Computed values

hexagonal ZrRhPt (#194) by PET-MAD-S 1.6 (machine-learned potential) -> volume per atom 16.6 Å3/atom
orthorhombic KCuS (#63) by LDA -> hole eff. mass (directional harmonic avg.) 1.138 mₑ
monoclinic YScW10 (#12) by PBEsol -> polycrystalline longitudinal sound velocity 4.787 km/s, transverse elastic wave velocity in the polycrystal 2.522 km/s, Debye temperature from elastic wave velocities 329.9 K
MgPb2SSe2 (P-3m1) by TM -> heat of formation -0.80 eV atom⁻¹
Sc3In2N5 (Immm) by PBEsol (remark: doubtful) -> CBM effective mass 0.46 mₑ
tetragonal Cd3Zn2Te5 (#119) by HSE06 -> calculated minimum vertical band gap 1.668 eV [experiment: Zn0.40Cd0.60Te (alloy, F-43m): band gap 1.84 eV (film, 4.5 K, exciton photoluminescence plus binding energy)]
LuNi4Sn (F-43m) by r²SCAN+rVV10 -> volume per atom 13.7 Å3/atom [experiment: volume 14.18 Å³/atom (diffraction)]
MgGeP2 (I-42d), +0.75% shear strain between [100] and [001] by HSE06 -> softest optical mode frequency at q = 0 (negative if unstable) 115.0 1/cm